formula; symmetry; case; theory; remark; result; experimental value
wurtzite InSb; -; -; HSE06; -; "calculated widest gap near the Fermi level 0.349 eV; calculated gap between filled and empty levels 0.349 eV"; InSb (F-43m): band gap 0.16 eV
hexagonal C2HfSi; P63mc, no. 186; -; HSE06; -; "calculated widest gap near the Fermi level 1.676 eV; calculated gap between filled and empty levels 1.676 eV"; -
tavorite-type HFeSO5; C2/c; neutral O vacancy (site 2 of 3), 32-atom cell; r2SCAN+rVV10; not the ground state; "calculated widest gap near the Fermi level 0.998 eV; calculated gap between filled and empty levels 0.998 eV"; -
BaRhBiO6; P312; -; HSE06; doubtful; calculated widest gap near the Fermi level 1.191 eV; -
orthorhombic CaO3Pd; Cmcm, no. 63; -; DD-r2SCANH; -; "calculated widest gap near the Fermi level 2.294 eV; calculated gap between filled and empty levels 2.294 eV"; -
Ba3MoO6; P21/c; -; PBEsol; -; "calculated widest gap near the Fermi level 2.203 eV; calculated gap between filled and empty levels 2.203 eV"; -
orthorhombic Br5Pb2Rb; Fmmm, no. 69; Ga_Pb defect, 1 in 8; LDA; -; "calculated widest gap near the Fermi level 1.640 eV; calculated gap between filled and empty levels 0.278 eV"; undoped Br5Pb2Rb (I4/mcm): optical gap 3.42 eV (polarized optical absorption edge)
tetragonal CuLa2LiO2S2; P-4m2, no. 115; neutral V_Cu defect, 32-atom cell; DSH; -; "calculated widest gap near the Fermi level 3.693 eV; calculated gap between filled and empty levels 0.000 eV"; -
WMo3Se5Te3; Pm; neutral Se vacancy (site 3 of 5), 24-atom cell; HSE03; -; "calculated widest gap near the Fermi level 0.416 eV; calculated gap between filled and empty levels 0.416 eV"; -
triclinic As2Rb2SSe3; P1, no. 1; -; HSE06; -; "calculated widest gap near the Fermi level 2.303 eV; calculated gap between filled and empty levels 2.303 eV"; -
trigonal GaHSiSr; P3m1, no. 156; Sn_Ga defect, 1 in 9; r2SCAN+D3(BJ); -; "calculated widest gap near the Fermi level 0.607 eV; calculated gap between filled and empty levels 0.000 eV"; -
monoclinic Ge11Si; C2, no. 5; Sn_Ge defect (site 4 of 8), 1 in 33; TASK; -; "calculated widest gap near the Fermi level 0.716 eV; calculated gap between filled and empty levels 0.716 eV"; -
monoclinic Ga2O7Ti2; P21/c, no. 14; Zn_Ga defect, 1 in 8; RS-DDH; doubtful; calculated widest gap near the Fermi level 3.015 eV; -
triclinic FeO4P; P-1, no. 2; neutral V_Fe defect, 36-atom cell; HSE12; doubtful; "calculated widest gap near the Fermi level 1.227 eV; calculated gap between filled and empty levels 1.227 eV; net spin moment of the cell 6 μB; largest spin moment on one atom 4.144 μB"; -
TlO3Cl; R3m; neutral Cl-on-Tl antisite, 35-atom cell; HSE06; -; "calculated widest gap near the Fermi level 4.547 eV; calculated gap between filled and empty levels 0.000 eV; net spin moment of the cell 2 μB; largest spin moment on one atom 0.592 μB"; -
tetragonal MgS3Zn2; I-4m2, no. 119; -; DD-PBE0; -; "calculated widest gap near the Fermi level 4.019 eV; calculated gap between filled and empty levels 4.019 eV"; -
Ba2LaTaO6; R-3; Hf substituting for Ba, 12.5% Hf; GW (G0W0@r2SCAN); -; "calculated widest gap near the Fermi level 3.552 eV; calculated gap between filled and empty levels 1.463 eV"; -
thortveitite (Sc2Si2O7); C2/m; -; GW (G0W0@r2SCAN); -; "calculated widest gap near the Fermi level 7.455 eV; calculated gap between filled and empty levels 7.455 eV"; -
scheelite-type BaMoO4; -; Pd_Mo defect, 1 in 4; HSE06; -; "calculated widest gap near the Fermi level 2.475 eV; calculated gap between filled and empty levels 2.475 eV"; undoped BaMoO4 (scheelite, I41/a): optical gap 4.5 eV (powder, ball-milled 5 h at 500 rpm, crystallite size 24 nm, UV-Vis absorption)
monoclinic Ag4Rb2S3; C2/m, no. 12; -; HSE06; -; "calculated widest gap near the Fermi level 1.029 eV; calculated gap between filled and empty levels 1.029 eV"; -
KCaCl3; Cmcm; Sr substituting for Ca, 1 in 6; HSE06; -; "calculated widest gap near the Fermi level 6.769 eV; calculated gap between filled and empty levels 6.769 eV"; -
2H-AgAlO2; -; Cr_Ag defect, 1 in 8; DD-r2SCANH; -; "calculated widest gap near the Fermi level 1.299 eV; calculated gap between filled and empty levels 1.299 eV; net spin moment of the cell 5 μB; largest spin moment on one atom 4.134 μB"; undoped AgAlO2 (β, cristobalite type): band gap 2.83 eV
monoclinic Al2GaIn4N7; Cm, no. 8; neutral Ga_In defect (site 3 of 4), 28-atom cell; HSE06; -; "calculated widest gap near the Fermi level 1.761 eV; calculated gap between filled and empty levels 1.761 eV"; -
columbite O2Ti; -; In_Ti defect, 1 in 16; r2SCAN; -; "calculated widest gap near the Fermi level 2.968 eV; calculated gap between filled and empty levels 0.000 eV"; O2Ti (Pbcn): band gap 3.18 eV (powder, nanostructure, valence-loss EELS and UV-VIS diffuse reflectance)
rock-salt GaN; Fm-3m; Hf substituting for Ga, 1 in 27; HSE06; -; "calculated widest gap near the Fermi level 1.950 eV; calculated gap between filled and empty levels 0.000 eV"; undoped GaN (phase not stated): band gap 3.4 eV (direct, approximate)
rhombohedral Cd2Hg2SSe3; R3m, no. 160; P_Se defect (next to 3 Cd and 1 Hg), 1 in 12; HSE06; -; "calculated widest gap near the Fermi level 0.491 eV; calculated gap between filled and empty levels 0.000 eV"; -
orthorhombic Al5Ga2InN8; Pmm2, no. 25; -; RS-DDH; -; "calculated widest gap near the Fermi level 3.402 eV; calculated gap between filled and empty levels 3.402 eV"; -
orthorhombic Ba2CdTe3; Pnma, no. 62; -; DSH; -; "calculated widest gap near the Fermi level 2.535 eV; calculated gap between filled and empty levels 2.535 eV"; -
monoclinic O3S; P21/c, no. 14; -; r2SCAN+rVV10; -; "calculated widest gap near the Fermi level 6.122 eV; calculated gap between filled and empty levels 6.122 eV"; -
Sc3InAl2N6; Pmmm; -; HSE06; -; "calculated widest gap near the Fermi level 1.899 eV; calculated gap between filled and empty levels 1.899 eV"; -
CsZnAs; P63/mmc; -; HSE06; -; "calculated widest gap near the Fermi level 1.074 eV; calculated gap between filled and empty levels 1.074 eV"; -
Bi2MnNiO6; P21/c; neutral Ni vacancy, 40-atom cell; HISS; -; "calculated widest gap near the Fermi level 1.716 eV; calculated gap between filled and empty levels 0.305 eV; net spin moment of the cell 16 μB; largest spin moment on one atom 2.821 μB"; -